DFT results

At the optB88-vdW level, matlockite-type strontium chlorofluoride shows an elastic constant C33 of 77.8 GPa, an elastic constant C44 of 28.6 GPa and an elastic constant C66 of 31.9 GPa. Experimentally, SrClF (P4/nmm) has a C33 of 76.8 GPa (ultrasonic and Brillouin scattering), a C44 of 28.7 GPa (ultrasonic and Brillouin scattering) and a C66 of 31.5 GPa (ultrasonic and Brillouin scattering).
According to DFT-r2SCAN, TlBiTe2 (space group R-3m) has a cohesive energy of 2.58 eV per atom.
At the B3LYP level, spinel CdFe2O4 (space group Fd-3m) shows a spin moment of Fe of 4.00 μB.
According to PBE0, ceria (cerium dioxide) has an electronic permittivity of 5.65. Experiment gives CeO2 (Fm-3m) an electronic permittivity of 5.31 (fluorite).